Calculated properties

Calculations on MoRu₂Ni [P4/mmm] (+0.8% uniaxial strain along [100]) with r²SCAN yield a volume of 13.3 Å³/atom.
Calculations on Ti₂BN [Cmcm] (+1.5% uniaxial strain along [010]) with PET-OMat-S (machine-learned potential) yield a volume of 10.3 Å³/atom.
With HSE06+D3, we obtain for YOBr [P4/nmm] a volume of 20.8 Å³/atom.
Calculations on CdHgOTe [P4̄] with GGA-PBEsol yield a volume of 24.0 Å³/atom.
In the lab, Si (Fd-3m) shows a volume of 20.02 Å³/atom (diffraction). With GGA-PBEsol, we obtain for simple hexagonal silicon [P6/mmm] (started as Cmcm) a volume of 14.8 Å³/atom.
Calculations on Sr2Pt3LiSn4 [P-4m2] with PET-OMat-S (machine-learned potential) yield a volume of 23.9 Å³/atom.
With r2SCAN+D3(BJ), we obtain for AtIBr₂ [Cmc2₁] a volume of 40.1 Å³/atom.
With PET-OMat-S (machine-learned potential), we obtain for Cu₄Co₈Sn₃Si [R3̄m] (at 2 GPa) a volume of 12.4 Å³/atom.